Mg3Ir2RhGa3 (P-62m); r²SCAN+SOC; volume: 15.5 Å³/atom
Ag2HgSiS2Se2 (No. 42); PET-OMAD-S (machine-learned potential); volume: 23.4 Å³/atom
BeZn2CdTe4 (No. 111); LDA; volume: 27.0 Å³/atom
LuFeNO (No. 123); HSE06; volume: 12.1 Å³/atom
K3Sc3Se2STe3 (Cm); r²SCAN+SOC; volume: 28.6 Å³/atom
BAl3P3As (No. 25); r2SCAN; volume: 18.7 Å³/atom
ordered AlAs0.4Sb0.6 (No. 166), biaxial ε∥ = -2%, (11-20) plane; PBEsol; volume: 20.6 Å³/atom
LaZn4 (No. 139); HSE06; volume: 19.5 Å³/atom; vs experiment: LaZn4 (Cmcm): volume 20.01 Å³/atom (296 K, diffraction)
GaGeS (No. 12); rVV10; volume: 23.3 Å³/atom
Au3Li (Pm-3m); MACE-MPA-0 (machine-learned potential); volume: 16.9 Å³/atom; vs experiment: volume 15.68 Å³/atom (diffraction)
MgPb3Sn2Te6 (No. 12), at a pressure of 8 GPa; r²SCAN+rVV10; volume: 28.1 Å³/atom
SnSi2Ge2O9 (No. 5); MACE-MPA-0 (machine-learned potential); volume: 12.4 Å³/atom
RhAl6Ge2 (No. 189); PBEsol; volume: 16.3 Å³/atom
Na3Ca3AsSb2 (P-62m); HSE06; volume: 27.5 Å³/atom
InAl2NP2 (No. 44), at a pressure of 8 GPa; PBEsol; volume: 17.0 Å³/atom
LuCuSe2 (No. 62); PBEsol; volume: 21.5 Å³/atom
Sc6CoIr3Sn2 (No. 107); PBEsol; volume: 18.0 Å³/atom
Ba3Mg2 (P-3m1); r2SCAN; volume: 49.6 Å³/atom
K2InBiI5Br (No. 1); PBEsol; volume: 43.9 Å³/atom
LaGeN2F (No. 63), -0.8% [100] uniaxial strain; PBEsol+D3; volume: 15.0 Å³/atom
V4AgCuC2 (P-6m2); SOGGA11; volume: 12.7 Å³/atom
Ag2CdPbS2Se2 (No. 42); LDA; volume: 25.4 Å³/atom
Na3Ba2CaP2Bi (Amm2); r2SCAN; volume: 28.9 Å³/atom
SrSn2S3 (No. 164); PBEsol; volume: 25.1 Å³/atom